Simulation summary

Task: estimate the revPBE result for chromium(II) orthosilicate (Cr2SiO4) in Fddd, orthorhombic.
Answer: volume 12 A^3/atom
In the lab, it shows a volume of 10.89 Å³/atom (diffraction).

Q: What does PBEsol give for zinc-blende GaP in F-43m?
A: The lattice parameter a is 5.443 Å.
Experimentally, GaP (F-43m) has a = 5.451 Å (zincblende, 298 K).

Task: estimate the PBEsol result for Na2WO4 in Fd-3m.
Answer: lattice parameter a 9.109 Å
In experiments on it, a = 9.108 Å (spinel).

Task: estimate the BEEF-vdW result for cesium manganese tribromide (CsMnBr3) in P63/mmc, hexagonal.
Answer: orientation-averaged shear modulus G 5.51 GPa, isotropic modulus of elasticity E 14.4 GPa, ν_iso 0.308, single-crystal elastic constant C11 21.6 GPa, single-crystal elastic constant C12 8.0 GPa and single-crystal elastic constant C13 5.0 GPa

Task: estimate the r2SCAN+rVV10 result for V5Ge3 in I4/mcm, tetragonal.
Answer: lattice parameter a 9.552 Å and cell length c 4.806 Å
When it is measured, a = 9.55, c = 4.83 Å (W5Si3 type).

Q: What does PBEsol give for gallium(III) chloride (GaCl3) in C2/m, monoclinic?
A: The volume is 32 A^3/atom.
Measurements on it find a volume of 29.31 Å³/atom (diffraction).

Task: estimate the G0W0@PBE result for ZnHoCsTe3 in Cmcm, orthorhombic (on the r2SCAN+rVV10 structure) (remark: 4f levels left out).
Answer: calculated E_gap 2.5 eV
When it is measured, the band gap is 2.12 eV (orthorhombic, approximate).

Task: estimate the rVV10 result for pseudo-hollandite Cr5TlSe8.
Answer: volume 22 A^3/atom
In the lab, it shows a volume of 20.76 Å³/atom (diffraction).

Q: What does r2SCAN+D3 give for Eu in Im-3m?
A: The volume is 42 A^3/atom.

Task: estimate the HSE06+D3 result for L12 AuCu3 in Pm-3m, cubic.
Answer: orientation-averaged shear modulus G 57.0 GPa, isotropic modulus of elasticity E 154 GPa, ν_iso 0.348, single-crystal elastic constant C11 205 GPa, single-crystal elastic constant C12 150 GPa and single-crystal elastic constant C13 150 GPa
Experiment gives it a C11 of 187 GPa (L1_2, single crystal, 298 K) and a C12 of 138.3 GPa (fcc, single crystal, ordered). Experiment gives AuCu3 (fcc, Fm-3m) a Young's modulus of 114.74 GPa (polycrystal).

Task: estimate the PBE0 result for antifluorite Mg2Ge in Fm-3m (on the r2SCAN structure).
Answer: calculated lowest direct bandgap 2.33 eV
Experiment gives it a smallest direct gap of 1.64 eV (antifluorite, E0 transition at k = 0, tentative assignment, electroreflectance).

Q: What does revPBE+D3 give for EuKPSe4 in P21/m, monoclinic (remark: in its own antiferromagnetic order)?
A: The net magnetization is 0.0 μB/atom.

Task: estimate the HSE06+D3 result for hexaindium heptasulfide (In6S7) in P21/m, monoclinic.
Answer: volume 22 A^3/atom
Measurements on it find a volume of 22.86 Å³/atom (diffraction).

Task: estimate the HSE06 result for B1 rubidium fluoride.
Answer: incompressibility 27 GPa
Experiment gives it a bulk modulus of 27.72 GPa (rock salt, 295 K, adiabatic, from single-crystal constants, ultrasonic pulse).

Q: What does revPBE give for Rh3Hf in Pm-3m, cubic?
A: The enthalpy of formation is -0.7 eV/atom.

Q: What does r2SCAN0 give for Cu2BaGeS4 in P3121, trigonal?
A: The calculated E_gap is 3.5 eV.
In the lab, it shows a band gap of 2.47 eV (powder).